DFT results

We ran DFT-PBEsol on SnNa2STe2 in P3m1 (cell parameters taken from Ag2SnSTe2) and found that its lowest zone-center optical phonon frequency (negative if imaginary) is 67.38 1/cm.
We ran SevenNet-l3i5 (machine-learned potential) on GaIn3PSb3 in Pm and found that its E_form is -0.13 eV/atom.
We ran DFT-r2SCAN on In2BP3 in I-4m2 (biaxially strained by -0.5% in the (001) plane) and found that its theoretical E_g is 0.57 eV.
When RuSeF in P3m1 is calculated with r2SCAN+rVV10, the density of electronic states g(E) within roughly 0.2 eV on either side of the Fermi level is 0.517 states/eV per atom, the ⟨v_F⟩ is 2.374 10⁵ m/s, the spin polarization near the Fermi level is -99.95 % and the maximum site-projected spin moment is 0.928 μB.
When GeS2 in P63/mmc is calculated with MACE-MPA-0 (machine-learned potential) (remark: doubtful: it includes the strain energy of another functional's geometry), the E_form is 0.16 eV/atom. In the lab, GeS2 (phase not stated) shows a formation enthalpy of -125.4 kJ/mol (298 K).
We ran DFT (LDA) on ZnMgI3Br in P1 and found that its conduction-band effective mass is 0.40 mₑ.
When In2Co in I4/mcm is calculated with vdW-DF-cx (remark: doubtful), the density of electronic states g(E) within roughly 0.2 eV on either side of the Fermi level is 0.762 states/eV per atom.
We ran DFT-PBEsol on BaCaSnF8 in Cm and found that its E_form is -3.28 eV/atom.
We ran DFT-PBEsol on GaAl3As4 in P3m1 and found that its atomic volume is 22.8 Å³/atom.
When Zn2SbBr in P-4m2 is calculated with DFT-r2SCAN, the m_h* (harmonic average over directions) is 0.342 mₑ.
We ran DFT-HSE06 on WNbMo4 in P-3m1 and found that its bulk modulus B_0 is 276 GPa.
We ran rVV10 on GeTe2 in P-3m1 (remark: without LO-TO splitting) and found that its top zone-centre optical mode is 141 1/cm.
When GaPdBa in P4/nmm is calculated with DFT-HSE06, the theoretical E_g is 0.00 eV.
We ran PET-OMat-S (machine-learned potential) on Ba2SrRuO6 in I4/m (-1.5% biaxial strain in the (001) plane, other dimensions held) (remark: not the ground state) and found that its total energy per atom referenced to zero strain is 5.281 meV atom⁻¹ and its direction-averaged in-plane stress σ_ip (positive for tension) is -3.657 GPa.
When Mo5V3 in P4/mmm is calculated with PET-OMat-S (machine-learned potential), the polycrystalline shear modulus in the Voigt-Reuss-Hill approximation is 75.39 GPa, the Young's modulus E in the Hill approximation is 203.7 GPa, the second-order elastic constant C11 is 380.7 GPa, the second-order elastic constant C12 is 147.2 GPa, the second-order elastic constant C13 is 151.3 GPa and the second-order elastic constant C33 is 384.1 GPa.
We ran rVV10 on Ga5In3Se5S3 in P3m1 and found that its atomic volume is 26.2 Å³/atom.
When Al4In2P3As3 in P3m1 is calculated with r2SCAN+D4 (remark: without LO-TO splitting), the top zone-centre optical mode is 462 1/cm.
We ran BLYP on InAlGa2N3As in Pm and found that its density of electronic states g(E) within roughly 0.2 eV on either side of the Fermi level is 0.073 states/eV per atom.
When Zn3Hg2S2Te3 in R3m (biaxially strained by -0.5% in the (10-10) plane) is calculated with DFT-PBEsol, the atomic volume is 26.6 Å³/atom.
When SnSe2 in I-42d (on the lattice of GeSe2) is calculated with DFT-HSE06, the theoretical E_g is 2.06 eV. In experiments on unstrained SnSe2 (P-3m1), the band gap is 1.2 eV (300 K, optical absorption).
We ran PET-OMat-S (machine-learned potential) on Mg5S2SeTe2 in Cm and found that its E_form is -1.14 eV/atom.
We ran DFT-r2SCAN on HfScN2 in R-3m and found that its lowest zone-center optical phonon frequency (negative if imaginary) is 182.7 1/cm, its e-ph resistivity at 300 K (I ∥ ab) is 10.86 micro-ohm cm, its ρ_c (phonon-limited, 300 K) is 10.89 micro-ohm cm, its total EPC strength λ is 0.437 and its electronic mean free path ℓ at 300 K is 9.836 nm.
When GeSi4 in I-4m2 is calculated with DD-PBE0, the theoretical minimum vertical band gap is 0.907 eV.
We ran PET-OMAD-S (machine-learned potential) on IrTiZr in Imma and found that its polycrystalline shear modulus in the Voigt-Reuss-Hill approximation is 53.75 GPa, its Young's modulus E in the Hill approximation is 144.8 GPa, its Poisson's ratio (Hill) is 0.347, its polycrystalline P-wave velocity is 4.626 km/s, its speed of sound (shear waves, polycrystal) is 2.238 km/s and its θ_D from elastic constants is 290.7 K.